DFT results

At the rVV10 level, the (001) surface plane of CrB-type calcium monosilicide (13.5 Å film) (remark: doubtful: it includes the strain energy of another functional's geometry) shows a specific surface energy of 0.84 J/m^2.
Experiment gives ZnO (P63mc) a volume of 11.90 Å³/atom (298 K, diffraction). At the PBEsol level, zinc oxide [P4_2/mnm] shows an atomic volume of 12.4 A^3/atom.
According to PBEsol, the (100) surface plane of rutile-type iridium oxide (4.5 Å film) has an electron work function of 6.00 eV.
At the PBE level, Nb incorporated on the Mo sublattice in ordered W0.5Mo0.5O3 [P4mm] (1 in 4) (remark: doubtful) shows a total spin magnetic moment of the cell of 0.107 Bohr magnetons and a maximum atom-resolved spin moment of 0.007 Bohr magnetons.
In the lab, bulk Ga2S3 (monoclinic, Cc) shows a band gap of 3.05 eV (single crystal, 300 K, thermoreflectance). At the HSE06 level, the (110) surface plane of gallium(III) sulfide [Imm2] (13.7 Å film) shows a calculated min. direct gap of 3.507 eV.
According to PBEsol, Hf incorporated on the La sublattice in RuLaSr2O6 [R-3] (1 in 4) (remark: not the ground state) has a lattice parameter along the a axis of 5.853 Å, a length of lattice vector c of 14.10 Å, a doped-site bond distance d_avg, averaged over the 6 nearest neighbours of 2.095 Å and a relative change in mean atomic volume of -3.901 %.
According to TPSS, Sb substituting for Sn in MoSn3S8 [R-3m] (1 in 6) has an average DOS within approximately ±0.4 eV of the Fermi level of 0.416 states/eV per atom.
At the PBE+D3 level, ordered Si0.5Ge0.5O2 [C222_1] shows a calculated band gap E_g of 4.24 eV.
When PbSe (Fm-3m) is measured, the electron affinity is 4.2 eV. According to rev-vdW-DF2, a 2D slab of lead selenide [Cmcm] (2 layers) has an electron affinity χ of 3.57 eV.
According to PBEsol, a neutral missing Cd atom (site 3 of 4) in Zn2Cd4SSe5 [P3m1] (36-atom cell) (remark: doubtful: the moment doesn't fit the electron count, so bands are partly filled on this k-mesh) has a total spin magnetic moment of the cell of 0.634 Bohr magnetons and a maximum atom-resolved spin moment of 0.060 Bohr magnetons.
At the PBE+D3(BJ) level, a sheet of TiPtSe3Te [Cm] (1 layer) shows a calculated band gap E_g of 0.00 eV.
According to PBE, the (110) surface of rock-salt MgSe [Fm-3m] (7.8 Å film) has an electron affinity χ of 3.82 eV.
According to LDA, Ga4In2P2SbAs3 [P1] (remark: doubtful: the gap is so narrow that the bands may be inverted) has a m_e* of 0.02 mₑ.
According to SCC-DFTB (tight binding), the (111) surface plane of fcc silver (4.8 Å film) has an average DOS within approximately ±0.2 eV of the Fermi level of 0.346 states/eV per atom.
According to PBE, niobium diarsenide [I4/mmm] has an average DOS within approximately ±0.2 eV of the Fermi level of 0.466 states/eV per atom and a Fermi velocity averaged over the Fermi surface of 8.089 10⁵ m/s.
As measured, bulk Au (Fm-3m) has a band gap of 0 eV (a metal, no gap). At the PBEsol level, the (001) surface plane of face-centered cubic gold (8.2 Å film) shows a calculated band gap E_g of 0.00 eV.
According to HSE03, WMoS3Se [P3m1] has a calculated largest eigenvalue gap in the neighborhood of the Fermi level of 1.164 eV and a calculated HOMO-LUMO gap of 1.164 eV.
At the PBE level, KAu4SnGe [Ima2] shows an average DOS within approximately ±0.4 eV of the Fermi level of 0.330 states/eV per atom.
At the PBEsol level, Se incorporated on the Cl sublattice in CrSr2O4Cl [Pbcm] (1 in 4) shows a substitution energy of 2.26 eV.
According to r2SCAN+rVV10, Se incorporated on the Te sublattice in ordered MoS1.5Te0.5 [P3m1] (1 in 4) (remark: doubtful: it includes the strain energy of another functional's geometry) has a substitution energy of -1.04 eV.
At the PBE level, a neutral N vacancy (site 6 of 8) in GeSi5N8 [Pm] (28-atom cell) shows a calculated largest eigenvalue gap in the neighborhood of the Fermi level of 1.600 eV and a calculated HOMO-LUMO gap of 0.000 eV.
At the r2SCAN+D3(BJ) level, a 2D slab of ordered Hf0.75Ti0.25S2 [P2/m] (1 layer) shows a valence band maximum below the vacuum level of 6.56 eV.
According to r2SCAN, a neutral Si vacancy (next to 4 Ge) in GeSi2C2Sn [P3m1] (36-atom cell, from the pure elements) has a defect formation enthalpy ΔH_f of -0.62 eV.
At the MACE-MPA-0 (machine-learned potential) level, InScCdSe4 [P222] shows an arithmetic mean of the Voigt and Reuss shear moduli of 10.96 GPa, an E_VRH of 28.41 GPa, a maximum phonon frequency at Γ (simulation cell) of 234.8 cm^-1, an E_mix (ref. CdIn2Se4 and CdSc2Se4, both P-42m) of 17.73 meV per atom, a VRH Poisson's ratio of 0.296 and a longitudinal sound velocity v_l (polycrystalline) of 2.888 km/s.
At the RPBE+D3 level, C incorporated on the N sublattice in willemite-II silicon nitride [I-43d] (1 in 16) shows a total spin magnetic moment of the cell of 1 Bohr magnetons and a maximum atom-resolved spin moment of 0.224 Bohr magnetons.
According to HSE06@PBE, the (110) surface plane of chalcopyrite silver gallium telluride (4.4 Å film) has a valence band maximum below the vacuum level of 6.02 eV.
According to PBE+D3(BJ), a 2D slab of α-tin monoxide (4 layers) has an energy of cleavage of 0.58 J/m^2.
According to PBE, the (001) surface plane of NiPdGe [P4/nmm] (6.2 Å film) has an electron work function of 4.19 eV.
According to PBE, Zr incorporated on the Al sublattice (site 1 of 3) in ordered In0.5Al1.5O3 [R3] (1 in 12) has a lattice parameter along the a axis of 5.080 Å, a length of lattice vector c of 13.46 Å, a doped-site bond distance d_avg, averaged over the 6 nearest neighbours of 2.112 Å and a relative change in mean atomic volume of 2.965 %.
At the PBEsol level, the (11-20) surface of WC-type NbN [P-6m2] (7.4 Å film) (remark: doubtful: it includes the strain energy of another functional's geometry) shows a specific surface energy of 3.16 J/m^2.
According to PET-OMat-S+D3(BJ) (machine-learned potential), a 2D slab of SnSSe [P6_3mc] (3 layers) has an energy of cleavage of 0.36 J/m^2.
Experimentally, Si (Fd-3m) has a volume of 20.02 Å³/atom (diffraction). According to PBEsol, diamond cubic Si [Fd-3m] has an atomic volume of 20.0 A^3/atom.